PBEsol gives CdZnGeO₄ (Imma) a formation energy of -1.4 eV per atom.
PBEsol predicts that ordered Ba₀.₅Ca₀.₅ZrO₃ (P4/mmm) (at the lattice parameters of SrCaZr₂O₆) has a theoretical band gap of 3.1 eV.
rev-vdW-DF2 predicts that Pb2HfTiO6 (I4mm) (at 2.5 GPa) has a hole mass (harmonic mean over directions) of 0.465 m_e.
mBJ predicts that YScTa2O8 (P2) has a theoretical smallest direct gap of 5.446 eV.
PET-OMAD-S+D3(BJ) (machine-learned potential) gives SnPtS₄ (P-3m1) (remark: doubtful: it relaxed to a cell whose proportions differ from the given one's by over 8%) a bulk modulus of 61 GPa.
r2SCAN gives Li₂AgVO₄ (Pmn2₁) a largest spin moment on one atom of 0.000 μB.
PET-OMat-S (machine-learned potential) gives VCr₂ (P-3m1) a volume of 13 Å³ per atom.
r2SCAN predicts that LaRu₃Si₂ (P6/mmm) (remark: doubtful: it relaxed to a cell whose proportions differ from the given one's by over 8%; without LO-TO splitting) has a highest zone-center phonon of 444 cm⁻¹.
PBEsol gives YPtSb (F-43m) a volume of 23 Å³ per atom. Experiment gives it a volume of 23.05 Å³/atom (diffraction).
AM05 gives ordered Hf₀.₅Zr₀.₅O₂ (P-4m2) (under +2.25% shear between [110] and [001]) (remark: doubtful) a hole mass (harmonic mean over directions) of 1.201 m_e.
r2SCAN+rVV10 predicts that ordered Sn₂.₂₅Si₀.₇₅O₄ (C222) ((001) biaxial strain, ε = -1.5%) has a theoretical smallest direct gap of 1.278 eV.
PBE gives Sr3Mn2P2As2 (C2/c) a formation energy of -0.8 eV per atom.
rev-vdW-DF2 predicts that ordered WS₀.₅SeTe₀.₅ (Cm) (under +2.4% shear between [001] and [010]) has a theoretical smallest direct gap of 1.179 eV.
r2SCAN gives Nb3P (I-42m) (at 20 GPa) a volume of 15 Å³ per atom.
PET-MAD-S 1.6 (machine-learned potential) gives cubic K2SeBr6 (Fm-3m) a formation energy of -1.1 eV per atom.
PBEsol predicts that tetragonal Ru₂Si₃ ((001) in-plane biaxial strain of +1.5%, no out-of-plane cell relaxation) has a theoretical smallest direct gap of 0.316 eV. As measured, unstrained Ru2Si3 (tetragonal (high-temperature), P-4c2) has a band gap of 0.44 eV (high-temperature phase, from resistivity, resistivity vs temperature).